Computed values

| formula | symmetry | case | theory | remark | result | lab value |
|---|---|---|---|---|---|---|
| SnPbSSe | Pm | - | DFT-LDA | - | atomic volume 25.1 Å^3/atom | - |
| BaSrHfZrO6 | F-43m | (001) biaxial strain, ε = -1% | DFT (r2SCAN) | - | atomic volume 14.2 Å^3/atom | - |
| CoPtNi3Al3 | Pm | - | DFT (PBEsol) | - | a-axis length 6.266 Å; lattice constant b 2.769 Å; cell length c 6.271 Å; density ρ 8.937 g/cm3; mean nearest-neighbour distance 2.439 Å; β (conventional cell) 119.2 deg | - |
| RuPd3 | P-6m2 | P = 2 GPa | LAK | - | total DOS at the Fermi energy 1.410 states/eV per atom | - |
| Sn2PbSi | R3m | - | SevenNet-l3i5 (machine-learned potential) | - | G_VRH 12.03 GPa; Young's modulus (Voigt–Reuss–Hill average) 32.91 GPa; elastic stiffness c11 56.81 GPa; elastic stiffness c12 33.03 GPa; elastic stiffness c13 32.31 GPa; elastic stiffness c33 64.25 GPa | - |
| Zr2AlC MAX phase | - | -0.5% strain applied along the [0001] axis | DFT (r2SCAN) | - | a-axis length 3.323 Å; cell length c 14.50 Å; density ρ 5.303 g/cm3; mean nearest-neighbour distance 2.484 Å; minimum first-shell coordination distance d_min of Zr 2.297 Å; largest Zr–ligand distance in the first coordination shell 2.297 Å | unstrained Zr2AlC (P63/mmc): a = 3.323, c = 14.57 Å (powder XRD), density = 5.3 g/cm³ (theoretical density from lattice parameters) |
| GaAlN2 | R-3m | +2% biaxial (0001) strain at constant perpendicular cell length | DFT (PBEsol) | - | frequency of the lowest Γ-point optical mode (negative values denote imaginary frequencies) 174.6 cm⁻¹; average electronic part of the relative permittivity 6.606; orientationally averaged refractive index in the long-wavelength limit 2.570; extraordinary minus ordinary refractive index -0.019 | Al0.5Ga0.5N (alloy, P63mc): electronic permittivity = 4.4 (film, in the basal plane, infrared ellipsometry) |
| Sc2Ni17C3 | R-3m | - | DFT (PBE) | - | a-axis length 8.385 Å; cell length c 12.31 Å | - |
| ScIn7N8 | C2/m | - | DFT (PBE) | - | a-axis length 21.70 Å; lattice constant b 3.318 Å; cell length c 5.738 Å; density ρ 7.752 g/cm3; mean nearest-neighbour distance 2.330 Å; β (conventional cell) 95.19 deg | - |
| MgCdSi | I-4m2 | - | DFT (PBE) | - | mean density of states in a window of roughly ±0.2 eV centred on EF 0.473 states/eV per atom; average vF 6.990 10⁵ m/s | - |
| Zr2MoN3 | P-3m1 | (0001) biaxial strain, ε = +1% | PET-OMAD-S (machine-learned potential) | - | atomic volume 11.2 Å^3/atom | - |
| PdZrP2 | P4/nmm | - | SevenNet-0 (machine-learned potential) | - | formation energy from the elements -0.86 eV/atom | - |
| Fe3NiB4 | Pm | (010) biaxial strain, ε = +2.4% | DFT (PBE) | - | total magnetic moment per atom 0.35 μB/atom | - |
| NaAg2Br2I | P3m1 | (11-20) biaxial strain, ε = +2% | DFT (PBEsol) | - | a-axis length 4.250 Å; cell length c 10.18 Å; density ρ 5.600 g/cm3; mean nearest-neighbour distance 2.880 Å; minimum first-shell coordination distance d_min of Na 2.941 Å; largest Na–ligand distance in the first coordination shell 3.245 Å | - |
| Mn3SnN | R-3m | +1.5% biaxial (0001) strain at constant perpendicular cell length | DFT (PBE) | - | theoretical electronic band gap 0.00 eV | - |
| TiVFe2 | P4/mmm | - | LAK | doubtful: it includes the strain energy of another functional's geometry | formation energy from the elements 0.12 eV/atom | - |
| SrAg4PSb | R3m | (0001) biaxial strain, ε = -2% | DFT (PBE) | - | mean density of states in a window of roughly ±0.2 eV centred on EF 0.179 states/eV per atom | - |
| SnGeO4 | Cmmm | +3% biaxial (001) strain at constant perpendicular cell length | SevenNet-l3i5 (machine-learned potential) | - | frequency of the lowest Γ-point optical mode (negative values denote imaginary frequencies) 148.9 cm⁻¹ | - |
| SnSSe | - | sheet | DFT (PBE) | doubtful | CBM depth below vacuum 6.16 eV | - |
| PbCdSSe | P6_3mc | - | DFT-LDA | - | theoretical electronic band gap 0.92 eV | - |
| FePd3 | Pmmm | - | WC | without LO-TO splitting | highest Γ-point phonon frequency 221 cm⁻¹ | - |
| AgCu5Sn2 | Pm | - | DFT-LDA | - | minimum first-shell coordination distance d_min of Ag 2.623 Å; largest Ag–ligand distance in the first coordination shell 2.922 Å | - |
| WMoS4 | - | nanosheet, ε_biax = +0.75% in plane | Stillinger-Weber (force field) | - | E(ε) − E(0) 1.411 meV per atom; average in-plane stress (tensile positive) 1.049 N/m | - |
| Cu2BiSb | P-6m2 | (0001) biaxial strain, ε = -3% | PET-OMAD-S (machine-learned potential) | - | atomic volume 19.2 Å^3/atom | - |
| InGaAl2O6 | Cm | (001) biaxial strain, ε = +1% | DFT (PBE) | doubtful | mh* (harmonic average over directions) 5.329 m₀ | - |
| ReMoO6 | P4/mmm | (001) biaxial strain, ε = +1.6% | DFT (PBEsol) | - | a-axis length 3.836 Å; cell length c 7.543 Å; density ρ 5.657 g/cm3; mean nearest-neighbour distance 1.895 Å; minimum first-shell coordination distance d_min of Mo 1.911 Å; largest Mo–ligand distance in the first coordination shell 1.918 Å | - |
| TiNbC2 | P4/mmm | - | PET-OMat-S (machine-learned potential) | - | G_VRH 173.2 GPa; Young's modulus (Voigt–Reuss–Hill average) 427.5 GPa; elastic stiffness c11 496.1 GPa; elastic stiffness c12 180.4 GPa; elastic stiffness c13 124.6 GPa; elastic stiffness c33 561.3 GPa | - |
| Pb2TiReO6 | Fm-3m | - | LDA (VWN) | doubtful | mean density of states in a window of roughly ±0.2 eV centred on EF 0.429 states/eV per atom | - |
| Co2SiGe | Pmc21 | +1.6% uniaxial strain along [100] | DFT (PBE) | - | atomic volume 12.5 Å^3/atom | - |
| LaInGa | P-6m2 | - | SevenNet-0 (machine-learned potential) | without LO-TO splitting | highest Γ-point phonon frequency 168 cm⁻¹ | - |
| IrCo | R-3m | - | r²SCAN+rVV10 | not the ground state | mean density of states in a window of roughly ±0.2 eV centred on EF 1.138 states/eV per atom; average vF 3.986 10⁵ m/s; spin polarization ratio near the Fermi energy -48.05 %; maximum local spin moment 2.105 Bohr magnetons | - |
| zinc-blende ZnSe | F-43m | +1% biaxial strain in the (001) plane, other dimensions held | GW (G₀W₀@PBEsol) | - | theoretical electronic band gap 1.94 eV | unstrained ZnSe (F-43m): band gap = 2.82 eV |